DFT results

## zincblende SiGe
vdW-DF2 results
V/N: 24.0 Å³/atom

## rhombohedral Ga₇As₃Sb₄ [R3, no. 146]
DFT (PBEsol) results
V/N: 25.9 Å³/atom

## Pb4CdS3Se2 [I4/mmm], +2.4% uniaxial strain along [001]
PET-OMat-S (machine-learned potential) results
V/N: 28.0 Å³/atom

## LuAsO3 [R3m]
DFT (PBEsol) results
V/N: 16.4 Å³/atom

## triclinic Fe₄As₃PSe₄ [P1̄, no. 2], P1̄-type order, 50% pairs of dissimilar atoms
r2SCAN meta-GGA results
V/N: 15.4 Å³/atom

## monoclinic C₄S₆ [P2₁/c, no. 14]
r2SCAN+D3(BJ) results
V/N: 18.7 Å³/atom

## Ruddlesden-Popper barium orthostannate [I4/mmm, no. 139]
mBEEF results
V/N: 16.6 Å³/atom
observed: volume 16.17 Å³/atom (diffraction)

## D0a MoNi₃
optB88-vdW results
V/N: 11.9 Å³/atom
observed: volume 11.90 Å³/atom (diffraction)